Simulation summary

Within DD-r2SCANH with spin-orbit coupling, t-hafnia is found to have an excess of the least direct gap over the band gap by DD-r2SCANH of 0.07 eV.

Within DFT (r2SCAN), Rb₂Te₅ (221̄) (C2/m, no. 12) is found to have a surface energy of 0.18 J/m2.

SrZn₂O₃ (Cmc2₁, no. 36) (temperature: 300) was studied in Boltzmann equation in r2SCAN, where its mean lattice thermal conductivity in r2SCAN at 300 K equals 4.37 W/(m K), its lattice thermal conductivity in its worst direction at 300 K by the Boltzmann equation in r2SCAN equals 3.42 W/(m K), its ratio of the best direction's lattice thermal conductivity to the worst's at 300 K by the Boltzmann equation in r2SCAN equals 1.51, its mean width of the phonons, as a share of their frequency, at 300 K by the Boltzmann equation in r2SCAN equals 2.36 % and its share of the lattice thermal conductivity that is tunnelling between modes at 300 K by the Boltzmann equation in r2SCAN equals 5.83 %.

Within DFT (r2SCAN), ZnSiAsP (I2₁2₁2₁, no. 24) is found to have a lattice thermal conductivity in its best direction at 300 K by the Boltzmann equation in r2SCAN of 20.62 W/(m K).

Within DD-r2SCANH with spin-orbit coupling, Tl₂PbZrSe₄ (C2/c, no. 15) is found to have a calculated band gap of 1.07 eV.

ZnBe₃Se₄ (R3m, no. 160) was studied in DFT (r2SCAN), where its volume equals 18.6 Å³/atom.

Within r2SCAN+U, Sr4Cu2O7 (C2/m) is found to have a shear modulus of 35 GPa and a Young's modulus of 90 GPa.

Ga₈As₇P (100) (F4̄3m, no. 216) was studied in DFT (r2SCAN), where its surface energy equals 1.00 J/m2.

Within DFT (r2SCAN), orthorhombic perovskite strontium plumbate is found to have a density of 7.71 g/cm³, an energy above competing phases of -23 meV/atom and a cohesive energy of 4.56 eV/atom. When SrPbO3 (Pnma) is measured, the density is 7.828 g/cm³ (perovskite, from unit-cell volume).

NiGeF₆ (R3̄, no. 148) was studied in r2SCAN+U, quasi-harmonic to first order, where its mean linear thermal expansion at 300 K by r2SCAN+U equals 20.5 10⁻⁶/K, its mean Grüneisen parameter at 300 K by r2SCAN+U equals 0.72, its thermal pressure coefficient at 300 K by r2SCAN+U equals 2.04 MPa/K, its thermal expansion along a at 300 K by r2SCAN+U equals 28.6 10⁻⁶/K, its thermal expansion along b at 300 K by r2SCAN+U equals 28.6 10⁻⁶/K and its thermal expansion along c at 300 K by r2SCAN+U equals 4.1 10⁻⁶/K.

β-vanadium(V) oxide was studied in r2SCAN+rVV10, where its calculated band gap equals 1.80 eV. Experimentally, V2O5 (orthorhombic Pmmn) has an optical gap of 2.08 eV (powder, 300 K, UV-vis diffuse reflectance).

Within DFT (r2SCAN), MnIrSi (Pnma, no. 62) is found to have a magnetic moment of 0.00 μB/atom.

Within DFT (r2SCAN), Ba₄Tm₆O₁₃ (Iba2, no. 45) is found to have a density of 7.66 g/cm³ and an energy above competing phases of 73 meV/atom.

Within DFT (r2SCAN), Zr₃O₃N₂ (110) (Cmcm, no. 63) is found to have a surface energy of 1.10 J/m2.

CdGeAsP (I2₁2₁2₁, no. 24) was studied in DFT (r2SCAN), where its formation energy equals -0.15 eV/atom.

Within r2SCAN+rVV10, CaAg₃Ge (P4/nmm, no. 129) is found to have a formation energy of -0.22 eV/atom.

Within a calculation of effective masses (r2SCAN on HSE06's structure, without spin-orbit coupling), zincblende magnesium telluride is found to have a holes' distance to the next band at their edge of 0.00 eV.

Ba₃OTe₂ (Pnma, no. 62) was studied in hybrid DFT (HSE06), where its calculated least direct gap equals 2.48 eV.

Sc3VO6 (Ia-3) (gap: HSE06, wavelength: 193, period: 100, width: 30, height: 150) was studied in Meep, on r2SCAN+U with the gap of HSE06, where its wire-grid extinction ratio at 193 nm equals 7.4 dB and its wire-grid transmittance at 193 nm equals 53 %.

Within DFT (r2SCAN), Ti₃PtN (130) (Cmcm, no. 63) is found to have a work function of 4.10 eV.

Within hybrid DFT (HSE06), zinc metagermanate ilmenite is found to have a magnetic moment of 0.00 μB/atom.

BaCe(PO₄)₂ (barium cerium(IV) phosphate) (C2/m, no. 12) was studied in DFT (r2SCAN), where its volume equals 15.7 Å³/atom.

Ce₆GaS₁₂ (R3̄, no. 148) (anion: S) was studied in r2SCAN+rVV10, where its energy of hydrolysis to H2S equals -0.48 eV per H₂O.

Within DFT (r2SCAN), Mg₅CdS₆ (112̄1) (P31m, no. 157) is found to have a surface energy of 0.81 J/m2.

Within r2SCAN+U, KBaCoF6 (F-43m) is found to have a volume of 14.3 Å³/atom.

Within DFT (r2SCAN), the (100) surface plane of MgP₄ (magnesium tetraphosphide) (P2₁/c, no. 14) is found to have a surface energy of 0.72 J/m2.

Ba₃Si₂B₆O₁₆ (P1̄, no. 2) was studied in r2SCAN+rVV10, where its formation energy equals -3.02 eV/atom.

Within DFT (r2SCAN), Zr₅Si₃N (112̄2) (P6₃/mcm, no. 193) is found to have a surface energy of 1.89 J/m2.

Ti₂NbBi (P4₂/mmc, no. 131) (wavelength: 633, thickness: 10) was studied in PBEsol, for the best-conducting or the mean polarisation (remark: above a zero of ε1 at 1.13 eV that is too damped to count), where its energy of the lowest plasmon for the best-conducting or the mean polarisation equals 17.80 eV.

TiICl₂ (P1̄, no. 2) was studied in r2SCAN+U+rVV10 (remark: without scattering by spins), where its lattice thermal conductivity along a at 300 K by the Boltzmann equation in r2SCAN+U equals 2.38 W/(m K), its lattice thermal conductivity along b at 300 K by the Boltzmann equation in r2SCAN+U equals 2.97 W/(m K), its lattice thermal conductivity along c at 300 K by the Boltzmann equation in r2SCAN+U equals 1.05 W/(m K), its mean lattice thermal conductivity with one isotope of each element at 300 K by the Boltzmann equation in r2SCAN+U equals 2.03 W/(m K) and its lattice thermal conductivity in its best direction at 300 K by the Boltzmann equation in r2SCAN+U equals 3.08 W/(m K).

Within DFT (r2SCAN), Ta₂SbO₆F (121) (Imma, no. 74) is found to have a surface energy of 0.29 J/m2.

Within DFT (r2SCAN), Ti4N3 (R-3m) is found to have a magnetic moment of 0.00 μB/atom.